DFT results

NaSbTe2 (R-3m)
functional: PET-OMAD-S (machine-learned potential)
atomic volume: 31.1 Å³ per atom

LaAuGe (P63mc)
functional: LDA
atomic volume: 22.5 Å³ per atom
experiment: volume 23.45 Å³/atom (diffraction)

NaSrP (P-62m)
functional: PBEsol
atomic volume: 24.7 Å³ per atom

HfZrCN (P4/mmm)
functional: PBEsol
atomic volume: 12.0 Å³ per atom

Pt7Cu (Fm-3m)
functional: vdW-DF2
atomic volume: 17.0 Å³ per atom
experiment: volume 14.77 Å³/atom (diffraction)

GaBPSb (P3m1)
functional: PBEsol
atomic volume: 19.0 Å³ per atom

TaNbCN (P3m1)
functional: BLYP
atomic volume: 11.8 Å³ per atom

Ti2RuCu (P4mm)
functional: r2SCAN+D3(BJ)
atomic volume: 14.1 Å³ per atom

TiGe (P63/mmc)
functional: LDA
atomic volume: 20.2 Å³ per atom

cubic CdS (F-43m), +4.5% biaxial strain parallel to (001)
functional: Stillinger-Weber (force field)
atomic volume: 26.2 Å³ per atom
experiment: unstrained CdS (F-43m): volume 24.81 Å³/atom (diffraction)

InAlN2 (P3m1)
functional: PET-MAD-S 1.6+D3(BJ) (machine-learned potential)
atomic volume: 12.8 Å³ per atom

ZnO (F-43m), uniaxial strain ∥ [001]: -1%
functional: PBE+D3(BJ)
atomic volume: 12.0 Å³ per atom
experiment: unstrained ZnO (P63mc): volume 11.90 Å³/atom (293 K, diffraction)

HfZrCAs (P4/mmm)
functional: PBE
atomic volume: 16.7 Å³ per atom

cubic BAs (F-43m), uniaxial strain ∥ [001]: +1.6%
functional: r²SCAN
atomic volume: 13.8 Å³ per atom
experiment: unstrained BAs (F-43m): volume 13.63 Å³/atom (diffraction)

Cs3RbH4 (Pm-3m)
functional: PET-OMAD-S (machine-learned potential)
atomic volume: 29.4 Å³ per atom

Si2GeSn (P-4m2)
functional: LDA
atomic volume: 23.5 Å³ per atom

CoNiSn2 (P4/mmm)
functional: LDA
atomic volume: 14.8 Å³ per atom

hcp Y (P6_3/mmc)
functional: PBE
atomic volume: 32.7 Å³ per atom
experiment: volume 33.18 Å³/atom (diffraction)

delafossite LaCuO2 (R-3m)
functional: r²SCAN
atomic volume: 18.1 Å³ per atom
experiment: volume 18.10 Å³/atom (diffraction)

Al (Fm-3m), P = 12 GPa
functional: PET-OMAD-S (machine-learned potential)
atomic volume: 14.4 Å³ per atom
experiment: Al (Fm-3m) at ambient pressure: volume 16.41 Å³/atom (diffraction)

hcp Re (P6_3/mmc), P = 10 GPa
functional: PBEsol
atomic volume: 14.2 Å³ per atom
experiment: Re (P63/mmc) at ambient pressure: volume 14.71 Å³/atom (diffraction)

B2NAs (P-4m2), uniaxial strain ∥ [110]: +1.5%
functional: PBEsol
atomic volume: 9.5 Å³ per atom

chalcopyrite GaAlN2
functional: PET-OMAD-S (machine-learned potential)
atomic volume: 10.9 Å³ per atom

β-LiAl (Fd-3m)
functional: BLYP
atomic volume: 16.8 Å³ per atom